Calculated properties

We ran PET-OMat-S (machine-learned potential) on lithium niobate-type TiFeO$_{3}$ (+2.4% uniaxial strain along [0001]) and found that its V/N is 11.0 Å³ per atom. Experimentally, unstrained TiFeO3 (R-3) has a volume of 10.53 Å³/atom (diffraction). When TiW$_{3}$ (Ama2) is calculated with PBEsol, the ΔE$_{f}$ is 0.05 eV per atom. When 3C-germanium carbide (-0.75% biaxial strain in the (110) plane) is calculated with LDA, the harmonic average of the effective mass of holes over crystal directions is 0.361 mₑ, the energy relative to the unstrained structure is 2.416 meV atom⁻¹ and the ⟨σ$_{∥}$⟩ (tension positive) is -3.749 GPa. We ran PBEsol on Heusler MnCo$_{2}$Si (Fm$\bar{3}$m) and found that its net magnetization is 1.25 Bohr magnetons per atom. Measurements on it find a saturation moment per atom of 1.23 μB (L2_1 Heusler). We ran PBE+rVV10L on a 2D sheet of SnZrTiS$_{6}$ and found that its EA is 5.90 eV. When a 2D sheet of PbO (lead monoxide) (+1% biaxial strain in its plane) is calculated with PBE, the EA is 1.73 eV. We ran GLLB-SC on wurtzite BeTe (P63mc) (+1.5% biaxial strain in the (0001) plane) and found that its computed bandgap energy is 3.45 eV. Experimentally, unstrained BeTe (F-43m) has a band gap of 2.8 eV (indirect). When a sheet of Al2BN3 is calculated with PBEsol, the ionization potential (IP) is 5.40 eV.